crystal, symmetry, expt., method, volume [Å³/atom]
TaS, P-6m2, -, PBE, 16
ScYAl2N4 (scandium yttrium aluminum nitride), P3m1, -, PBE, 13
KPtS6I, P312, -, RPBE, 30
zinc-blende Si0.5Ge0.5, -, -, revPBE, 22
Mn3Pd3Si2Ge, P-6, -, LDA, 13
In2GaP2As, I-4m2, -, GFN1-xTB (tight binding), 25
Pt6SiGe2, P-6, -, PET-OMAD-S (machine-learned potential), 15
ordered AlAs0.5P0.5, P-4m2, -, r²SCAN+D3(BJ), 21
Ba2TiNbO6 (barium titanium niobium oxide), P4/mmm, -, PBE, 14
NaLiCO3, C2/m, "NaLiCO3 (P1): volume 10.78 Å³/atom (295 K, diffraction)", MACE-MPA-0+D3(BJ) (machine-learned potential), 11
Cs2Pt3S4 (cesium platinum sulfide), Fmmm, volume 26.22 Å³/atom (diffraction), PBE, 29
Cd5S4Te, I-4m2, -, AM05, 27
beta-GaSe, P63/mmc, volume 24.24 Å³/atom (diffraction), PBE+D3(BJ), 25
RhO2 (rhodium oxide), P42/mnm, -, r2SCAN, 10
Sc2Au2SnGe (scandium gold tin germanide), P-4m2, -, r2SCAN, 21
Co3Cu2, Immm, -, LDA, 10
Ni2MnFe, P4/mmm, -, PET-OMat-S (machine-learned potential), 12
CdHg4ZnSe3Te3, Cm, -, PBEsol, 30
La2YScO6 (lanthanum yttrium scandium oxide), Pm, -, PBE, 17
La3YSc4O12 (lanthanum yttrium scandium oxide), Pm, -, SevenNet-0 (machine-learned potential), 13
Zr-Ti-Nb compound Zr2Ti3Nb, P-6m2, -, PBEsol, 18
Al3GaO6, Cm, -, PBEsol, 10
Ag2Al2SeS3, C2, -, LDA, 21
BiSb5Se2Te7, Cm, -, r²SCAN+D3(BJ), 32